compound & space group & case & theory & remark & calculated bandgap [eV] & experiment \\
\hline
Al$_{5}$InWO$_{12}$ & P1 & +1% biaxial strain in the (001) plane, other dimensions held & HSE06@PBE & - & 4.70 & - \\
monoclinic InSe & - & +1.5% biaxial strain in the (010) plane & HSE06@PBE & - & 0.97 & unstrained InSe (R3m): band gap = 1.35 eV (at an unstated temperature, from exciton peaks in transmission) \\
Ge$_{2}$S$_{3}$Se & - & free-standing 2D crystal, on the lattice of Sn2S3Se & HSEsol & - & 1.17 & - \\
Li$_{5}$InP & P4/mmm & on the lattice of Pd5InP & DFT (r2SCAN) & - & 0.00 & - \\
GaAlSb$_{2}$ & Pm & +1.6% uniaxial strain along [010] & DFT (PBEsol) & - & 0.27 & - \\
MnSe$_{2}$O$_{6}$ & P2$_{1}$/c & - & PBE+U & - & 1.50 & - \\
HfCoP & Pnma & - & DFT (PBEsol) & - & 0.00 & - \\
NbRuO$_{4}$ & Cmmm & +0.5% biaxial strain in the (010) plane & DFT (PBEsol) & - & 0.00 & - \\
CuAu-I-type Ga$_{2}$AsSb & - & +2.4% biaxial strain in the (001) plane & PBE0 & doubtful: the run may have ended in a false, metastable or unconverged electronic or spin state & 0.35 & unstrained GaAs0.5Sb0.5 (alloy, F-43m): band gap = 0.81 eV \\
InP & - & +2.4% uniaxial strain along [001] & DFT (PBE) & - & 0.56 & unstrained InP (cubic (-43m), F-43m): band gap = 1.35 eV \\
LiFeCl$_{4}$ & Cmmm & - & WC & not the ground state & 0.00 & - \\
La2FeAlO6 & I4/m & +3% biaxial strain in the (110) plane & LAK & - & 1.83 & - \\